Simulation summary

We ran LDA on B4 MgSe (at 1.5 GPa) and found that its theoretical smallest valence-to-conduction band gap at the same k-point is 2.652 eV. Measurements on MgSe (zinc blende, F-43m) at ambient pressure find a band gap of 4.05 eV (300 K).

We ran r2SCAN+D3(BJ) on zincblende ZnSe (F-43m) (+0.75% biaxial strain in the (001) plane) and found that its cell volume per atom is 23 Å^3/atom. Measurements on unstrained ZnSe (F-43m) find a volume of 22.55 Å³/atom (diffraction).

We ran PBE+D3(BJ) on 2H-SnS2 (-0.5% biaxial strain in the (0001) plane) and found that its lattice strain perpendicular to the (0001) planes is 0.461 %.

When cubic WSi (Pm-3m) is calculated with PBEsol (remark: doubtful), the average electron speed at the Fermi level is 4.617 10⁵ m/s.

When trigonal MgBeSe2 (P3m1) is calculated with PBEsol, the C13 is 36.24 GPa, the C33 is 130.4 GPa, the C44 is 16.58 GPa, the Poisson's ratio (Voigt–Reuss–Hill average) is 0.325, the aggregate compressional wave velocity VP is 4.896 km/s and the polycrystalline shear wave velocity is 2.495 km/s.

When full-Heusler ZrNi2In is calculated with PET-OMAD-S (machine-learned potential), the G_VRH is 54.70 GPa, the Young's modulus (Voigt–Reuss–Hill average) is 145.7 GPa, the C11 is 191.2 GPa, the C12 is 120.2 GPa, the C44 is 73.13 GPa and the Poisson's ratio (Voigt–Reuss–Hill average) is 0.331.

We ran rSCAN on tetragonal ordered K0.5Li0.5I (P4/mmm) (remark: doubtful: it includes the strain energy of another functional's geometry) and found that its ΔE_mix vs. Fm-3m KI and Fm-3m LiI is 93.01 meV atom⁻¹.

We ran PBE on B2 AuZn (Pm-3m) (-0.5% uniaxial strain along [111]) (remark: without LO-TO splitting) and found that its highest optical phonon frequency at Γ is 155 cm⁻¹.

We ran PBEsol on tetragonal ordered ZnS0.5Se0.5 (P-4m2) (-3% biaxial strain in the (001) plane, other dimensions held) and found that its E_strained − E_unstrained is 21.91 meV atom⁻¹ and its direction-averaged in-plane stress σip (positive for tension) is -5.512 GPa.

We ran PBEsol on IrCu (P-6m2) and found that its C13 is 159.6 GPa, its C33 is 400.8 GPa, its C44 is 63.45 GPa, its orientationally averaged unscreened plasma frequency is 6.024 eV, its basal-plane Drude plasma energy ħω_p is 6.685 eV and its ħω_p,c is 4.412 eV.

When 211 MAX phase Ti2AlC is calculated with PBEsol, the ρ(300 K) is 11 micro-ohm cm. When it is measured, the resistivity is 22.6 μΩ cm (298 K, electrical conductivity).

We ran PBEsol on tetragonal Sr2ZnN2 (I4/mmm) and found that its G_VRH is 37.46 GPa, its Young's modulus (Voigt–Reuss–Hill average) is 95.84 GPa, its C11 is 126.7 GPa, its C12 is 35.00 GPa, its C13 is 38.47 GPa and its C33 is 183.0 GPa.